According to a learned potential, on a structure that the potential relaxed and DFT didn't, AuLiO2 (C2/m) has a volume after relaxation with a machine-learning interatomic potential instead of DFT of 10.99 Å^3/atom, an energy of formation ΔE_f from a machine-learned interatomic potential at the geometry optimized with that potential rather than DFT of -0.932 eV/atom and a MLIP energy above competing phases (MLIP-relaxed structure, no DFT relaxation) of 77 meV/atom. According to a learned potential, on a structure that the potential relaxed and DFT didn't, CoHgKF6 (I-4) has a volume after relaxation with a machine-learning interatomic potential instead of DFT of 15.71 Å^3/atom, an energy of formation ΔE_f from a machine-learned interatomic potential at the geometry optimized with that potential rather than DFT of -2.100 eV/atom and a MLIP energy above competing phases (MLIP-relaxed structure, no DFT relaxation) of 73 meV/atom. At the a learned potential, on a structure that the potential relaxed and DFT didn't level, Ti2K2As2O (C2/m) shows a volume after relaxation with a machine-learning interatomic potential instead of DFT of 23.24 Å^3/atom, an energy of formation ΔE_f from a machine-learned interatomic potential at the geometry optimized with that potential rather than DFT of -1.267 eV/atom and a MLIP energy above competing phases (MLIP-relaxed structure, no DFT relaxation) of 69 meV/atom. According to a learned potential, on a structure that the potential relaxed and DFT didn't, LiRuF4 (P2/c) has a volume after relaxation with a machine-learning interatomic potential instead of DFT of 10.84 Å^3/atom, an energy of formation ΔE_f from a machine-learned interatomic potential at the geometry optimized with that potential rather than DFT of -2.178 eV/atom and a MLIP energy above competing phases (MLIP-relaxed structure, no DFT relaxation) of 29 meV/atom. At the a learned potential, on a structure that the potential relaxed and DFT didn't level, Al4Rh3 (R-3) shows a volume after relaxation with a machine-learning interatomic potential instead of DFT of 13.37 Å^3/atom, an energy of formation ΔE_f from a machine-learned interatomic potential at the geometry optimized with that potential rather than DFT of -0.935 eV/atom and a MLIP energy above competing phases (MLIP-relaxed structure, no DFT relaxation) of 80 meV/atom. According to a learned potential, on a structure that the potential relaxed and DFT didn't, Ta2CoO6 (Fddd) has a volume after relaxation with a machine-learning interatomic potential instead of DFT of 12.50 Å^3/atom, an energy of formation ΔE_f from a machine-learned interatomic potential at the geometry optimized with that potential rather than DFT of -2.697 eV/atom and a MLIP energy above competing phases (MLIP-relaxed structure, no DFT relaxation) of 39 meV/atom. When Ta2CoO6 (P42/mnm) is measured, the volume is 11.43 Å³/atom (diffraction). According to a learned potential, on a structure that the potential relaxed and DFT didn't, Pb5Y6 (C2/m) has a volume after relaxation with a machine-learning interatomic potential instead of DFT of 27.67 Å^3/atom, an energy of formation ΔE_f from a machine-learned interatomic potential at the geometry optimized with that potential rather than DFT of -0.590 eV/atom and a MLIP energy above competing phases (MLIP-relaxed structure, no DFT relaxation) of 137 meV/atom. At the a learned potential, on a structure that the potential relaxed and DFT didn't level, Al6NiTb2 (I4/mmm) shows a volume after relaxation with a machine-learning interatomic potential instead of DFT of 19.07 Å^3/atom, an energy of formation ΔE_f from a machine-learned interatomic potential at the geometry optimized with that potential rather than DFT of -0.511 eV/atom and a MLIP energy above competing phases (MLIP-relaxed structure, no DFT relaxation) of 56 meV/atom.